Mn2AlBi3 in P-6m2, at 9 GPa / DFT-PBEsol / lattice constant a: 4.330 Å / lattice constant c: 7.651 Å / density: 10.21 g/cm³ / mean distance to the nearest neighbour: 2.625 Å / mean distance from the Bi site to its first shell of neighbours: 2.968 Å
InVO₄ (indium vanadium oxide) in P-42₁m / DFT-PBE / volume: 11.9 Å³/atom; vs expt.: InVO4 (Cmcm): volume 13.53 Å³/atom (diffraction)
Y₂ScGaN₄ (yttrium scandium gallium nitride) in R3m / DFT (LDA) / energy of formation: -1.63 eV/atom
NbMo₂CrN₄ (niobium molybdenum chromium nitride) in P-3m1 / DFT (LDA) / volume: 9.4 Å³/atom
Mo2VN3 in P-6 / optB88-vdW (remark: doubtful: it includes the strain energy of another functional's geometry) / energy of formation: -0.88 eV/atom
TiNiAl₂ intermetallic in P3m1 / SevenNet-l3i5 (machine-learned potential) / lowest optical phonon at the zone centre (negative if imaginary): 116.7 cm⁻¹
PbZrO3 in I4/m / DFT-PBEsol / energy of formation: -2.50 eV/atom
CsBaI₃ (cesium barium iodide) in Pm-3m / DFT-PBEsol / energy of formation: -1.81 eV/atom
GaAlSb2 in Cm / MACE-MPA-0+D3(BJ) (machine-learned potential) / volume: 28.8 Å³/atom
Cs₂KInI₆ (cesium potassium indium iodide) in Fm-3m, +2.4% (001) biaxial strain / DFT (r2SCAN) / density: 3.863 g/cm³ / mean distance to the nearest neighbour: 3.273 Å / shortest distance from K to its first shell of neighbours: 3.309 Å / longest distance from K to its first shell of neighbours: 3.442 Å / strain normal to the (001) plane: -0.788 %
Fe₃Co₂Cu₇ intermetallic in P-4m2, at 4 gigapascals / RPBE / net moment: 0.94 μB/atom
Ti₄VCN₄ in R3m, -1% strain applied along the [0001] axis / DFT-PBE / lattice constant a: 3.004 Å / lattice constant c: 36.30 Å / density: 5.453 g/cm³ / mean distance to the nearest neighbour: 2.102 Å / shortest distance from C to its first shell of neighbours: 2.070 Å / longest distance from C to its first shell of neighbours: 2.116 Å
Li₃TiAl₂O₆ (lithium titanium aluminum oxide) in C2/m / LDA+U / net moment: 0.08 μB/atom
4H-SiC in P6₃mc, P63mc configuration 1 prior to optimization / vdW-DF-cx / longitudinal speed of sound in a polycrystal: 12.20 km/s / transverse speed of sound in a polycrystal: 7.724 km/s / elastic Debye temperature: 1153 K; vs expt.: longitudinal speed of sound 13.5 km/s (4H), Debye temperature 1300 K (4H, 300 K); SiC (phase not stated): transverse speed of sound 7700 m/s (ceramic, hot-pressed)
TiTaNbN3 in Imm2, +2.4% biaxial strain in the (010) plane / DFT (r2SCAN) / lattice constant a: 3.134 Å / lattice constant b: 4.298 Å / lattice constant c: 9.562 Å / density: 9.381 g/cm³ / mean distance to the nearest neighbour: 2.135 Å / shortest distance from Ta to its first shell of neighbours: 2.164 Å
Co₂NiIn intermetallic in I4/mmm / DFT-PBEsol / lattice constant a: 3.668 Å / lattice constant c: 7.452 Å / density: 9.654 g/cm³ / mean distance to the nearest neighbour: 2.593 Å